Simulation summary

compound  symmetry  system  experimental value  theory  remark  result
Pb₅Ge₂Si₅  P3m1  -  -  PBE  -  formation energy 0.23 eV/atom
K2Si3C  R32  -  -  WC  -  density of states within about 0.4 eV of the Fermi level 0.523 states/eV per atom
Ge₂Mn₂O₅  P3̄m1  -  -  LDA  -  net magnetic moment 0.63 μB/atom
kesterite-type CZTSe  -  (001) in-plane biaxial strain of -2.25%  unstrained Cu2ZnSnSe4 (I-4): band gap 1.0 eV  LAK  -  calculated band gap 0.38 eV
CdPbSe₂  P4mm  -  -  LDA  without LO-TO splitting  highest zone-center phonon frequency 203 cm-1
In₂GaSb₃  P3m1  (0001) in-plane biaxial strain of +3%  -  PBEsol  -  mean in-plane stress, positive in tension 2.471 GPa
HgBa₂CuO₄  P4/mmm  -  -  PW91  -  density of states within about 0.2 eV of the Fermi level 0.089 states/eV per atom
zinc-blende InP  F-43m  -3% uniaxial strain along [110]  unstrained InP (zinc blende, F-43m): highest zone-centre phonon 302 cm⁻¹ (confocal micro-Raman)  PBE  without LO-TO splitting  highest zone-center phonon frequency 291 cm-1
YSc₅N₆  C2/m  -  -  rev-vdW-DF2  doubtful: it includes the strain energy of another functional's geometry  formation energy -2.13 eV/atom
Hg₄Cr₂As₃I₃  Pm  (100) in-plane biaxial strain of +0.75%  -  PBEsol  -  longest distance from Hg to its first shell of neighbours 3.322 Å; strain normal to the (100) plane -0.895 %
InGaAlN3  Cmc21  at 2.5 GPa  -  HSE06@PBE  -  calculated smallest direct gap 2.664 eV
Fe₄CoPd  Pm  with the lattice vectors of Fe₄CoNi  -  LDA  -  density of states within about 0.2 eV of the Fermi level 0.979 states/eV per atom; spin polarisation near the Fermi level -6.56 %; largest spin moment on one atom 2.528 μB
Fe₂Ni₂N  Cmmm  -  -  PBEsol  doubtful  lattice constant c 2.730 Å
CdHgSTe  P3m1  (0001) in-plane biaxial strain of +1%  -  PW91  -  lowest optical phonon at the zone centre (negative if imaginary) 23.67 cm⁻¹
BaPbZr₂O₆  P4/mmm  (001) in-plane biaxial strain of -1%  -  LDA  -  volume 13.9 Å³/atom
VTe2  -  sheet  -  PBEsol  -  net magnetic moment 0.10 μB/atom